DFT results

crystal & symmetry & theory & remark & result & measured \\
\hline
half-Heusler TaCoSn & F$\bar{4}$3m, #216 & r2SCAN & - & mass density 11.48 g/cm³; energy relative to competing phases -110 meV atom⁻¹; crystal binding energy relative to isolated atoms 5.56 eV per atom & - \\
AcGaO3 & Pm-3m & G0W0@r2SCAN, with spin-orbit coupling where it matters, at 300 K & - & p-type DOS effective mass m$_{d}$* at the G₀W₀ level 5.78 mₑ & - \\
Ti$_{3}$ON$_{3}$ & I$\bar{4}$3m, #217 & r2SCAN & - & atomic volume 10.7 Å³ per atom & - \\
V$_{6}$SiC$_{3}$ & P2$_{1}$/m, #11 & PBEsol & - & ΔH$_{f}$ -0.55 eV per atom & - \\
Ca2MnO4 & I41/acd & r2SCAN & - & mass density 4.12 g/cm³; energy relative to competing phases -14 meV atom⁻¹; crystal binding energy relative to isolated atoms 5.50 eV per atom & Ca2MnO4 (K2NiF4 type, I4/mmm): density = 4.067 g/cm³ (powder, 298 K, from measured lattice constants, X-ray density) \\
forsterite (Mg$_{2}$SiO$_{4}$) & Pnma, #62 & r2SCAN+rVV10 & - & ΔH$_{f}$ -3.13 eV per atom & formation enthalpy = -2174 kJ/mol (298 K) \\
Na2CdSiO4 & I-42m & r2SCAN & - & d$_{h}$ 0.0 pC/N; maximum shear piezoelectric coefficient 20.2 pC/N; highest piezoelectric coupling k² for thickness-shear vibration 18.3 % & - \\
Ca2Cd2TeSe3 & C2 & HSEsol & - & theoretical VBM–CBM gap 2.66 eV & - \\
Ag2HgSnTe2Se2 & C2 & r2SCAN+rVV10 & - & elastic shear modulus 12 GPa; tensile modulus 33 GPa & - \\
ZrMo2O8 & C2/m & optB86b-vdW & - & ΔH$_{f}$ -2.47 eV per atom & - \\
monoclinic Ga$_{2}$O$_{3}$ & - & r2SCANh & without LO-TO splitting & highest Γ-point phonon frequency 777 cm^-1 & highest zone-centre phonon = 766.9 cm⁻¹ (monoclinic beta, single crystal, 293 K, polarized micro-Raman) \\
Sr$_{3}$CoSb$_{2}$O$_{9}$ & C2/m, #12 & r2SCAN+rVV10 & - & quadrupole coupling eQV_zz of ¹²¹Sb 11.51 mm/s & - \\
K$_{2}$Sb$_{4}$O$_{11}$ & C2/m, #12 & r2SCANh & - & high-frequency dielectric constant 2.96; lowest zone-centre optical mode frequency 22 cm^-1; highest zone-centre vibrational frequency including the LO shift 872 cm^-1 & - \\
alpha-NaFeO2-type SrHfN$_{2}$(10$\bar{1}$4) surface & R$\bar{3}$m, #166 & r2SCAN & - & ionization energy 2.93 eV & - \\
CdSbAs & R3m, #160 & r2SCAN+rVV10 & - & bulk modulus B 48 GPa & - \\
Ga$_{2}$SbP & P$\bar{4}$m2, #115 & HSE06 & - & magnetic moment per atom 0.00 μ_B/atom & - \\
Pt$_{2}$CdZn & P4/mmm, #123 & r2SCAN & - & theoretical VBM–CBM gap 0.00 eV & - \\
TaZn2Al & P4/mmm & r2SCAN & - & magnetic moment per atom 0.00 μ_B/atom & - \\
orthorhombic BaPbO$_{3}$ & - & HSEsol & - & atomic volume 15.1 Å³ per atom & volume = 15.44 Å³/atom (diffraction) \\
Mn$_{2}$FeWO$_{6}$ & P1, #1 & r2SCAN+U & - & bulk modulus B 149 GPa & - \\
Sc$_{4}$BiS$_{2}$ & R$\bar{3}$m, #166 & r2SCAN & - & mass density 5.04 g/cm³; energy relative to competing phases 152 meV atom⁻¹; crystal binding energy relative to isolated atoms 4.82 eV per atom; DOS at the Fermi level 0.64 per eV per atom & - \\
Na$_{5}$AsS$_{4}$Br$_{2}$ & Amm2, #38 & r2SCAN+rVV10 & - & magnetic moment per atom 0.00 μ_B/atom & - \\
C$_{2}$F$_{4}$(100) surface & P2$_{1}$/c, #14 & r2SCAN+rVV10 & - & specific surface energy 0.12 J/m^2 & - \\
Ho$_{2}$Pt$_{8}$B & Pm, #6 & r2SCAN & - & atomic volume 16.2 Å³ per atom & - \\
Sr6Nb2O11 & P1 & the Bethe-Salpeter equation for an X-ray absorption spectrum (on r2SCAN's bands) & at one of O's 22 sites & BSE absorption cross-section at the first O K-edge peak 2.51 Mb & - \\
LuIr$_{7}$ & Fm$\bar{3}$m, #225 & r2SCAN & - & theoretical VBM–CBM gap 0.00 eV & - \\
rock-salt HfC & Fm$\bar{3}$m, #225 & the Boltzmann equation for a metal (on r2SCAN's electron-phonon coupling, with PBEsol's spin-orbit correction) & - & r2SCAN electron mean free path at 300 K, including any spin-orbit correction 25.3 nm; phonon contribution to the electrical resistivity at 300 K 14.88 μΩ cm; τ$_{Drude}$ (300 K, r2SCAN, SOC-corrected where applicable) 28.8 fs; resistivity anisotropy ρ$_{max}$/ρ$_{min}$ (r2SCAN, with any spin-orbit correction) 1.00; electrical resistivity due to phonon scattering at 300 K in the direction of highest conductivity (r²SCAN plus any spin-orbit coupling correction) 14.88 μΩ cm & resistivity = 45 μΩ cm (rock salt) \\
TlIn$_{2}$GaSe$_{4}$ & I222, #23 & r2SCAN+rVV10 & - & magnetic moment per atom 0.00 μ_B/atom & - \\
X2-Sc$_{2}$SiO$_{5}$ & - & the Bethe-Salpeter equation for an X-ray absorption spectrum (on r2SCAN's bands) & - & BSE absorption cross-section at the first O K-edge peak 1.83 Mb & - \\
RhAuBi4 & C2/m & r2SCAN+rVV10, with independent particles & - & Im(ñ) of the film at 248 nm 2.58; refractive index n of the film at 248 nm 1.23 & - \\
Sb$_{2}$Se$_{3}$ & R$\bar{3}$m, #166 & HSE06+D3 & - & atomic volume 25.4 Å³ per atom & Sb2Se3 (Pnma): volume = 26.92 Å³/atom (diffraction) \\
spinel Na$_{2}$MoO$_{4}$ & - & r2SCAN & - & ΔH$_{f}$ -2.24 eV per atom & formation enthalpy = -368 kcal/mol (298 K) \\